Task: estimate the DFT (r2SCAN) result for CSi₂ in P3m1.
Answer: Debye temperature (elastic) 793.0 K

Q: What does HSE06@PBE give for cubic dirubidium sulfide (pressurized to 6 GPa)?
A: The theoretical E_gap is 3.39 eV.

Q: What does DFT-PBEsol give for WSO₆ in I4/mmm (pressurized to 7.5 GPa)?
A: The lattice parameter a is 4.912 angstrom, the c-axis length is 14.08 angstrom, the crystallographic density D_x is 6.096 g/cm3 and the mean nearest-neighbor separation is 1.656 angstrom.

Q: What does PBE0@PBE give for a sheet of SnZnSe2 (remark: doubtful)?
A: The ionisation energy is 7.02 eV.

Q: What does rev-vdW-DF2 give for CuBiSCl₂ in Cmcm?
A: The mean atomic volume is 21.7 A^3/atom.
In experiments on CuBiSCl2 (Cmcm), the volume is 21.81 Å³/atom (diffraction).

Q: What does DFT-PBEsol give for Li₄TeSeO₈ in Amm2 ((001)-plane biaxial strain: +3%, cell clamped out of plane)?
A: The total energy per atom referenced to zero strain is 5.433 meV atom⁻¹ and the direction-averaged in-plane stress σ_ip (positive for tension) is 2.830 GPa.

Q: What does mBJ give for YScGa₂O₆ in R3 (fixed YScAl₂O₆ cell)?
A: The hole effective mass (harmonic mean over directions) is 3.275 m₀.

Task: estimate the DFT-PBEsol result for Pd₂Au₂In₃Sn in Amm2 (+2.4% axial strain in the [001] direction).
Answer: mean atomic volume 19.6 A^3/atom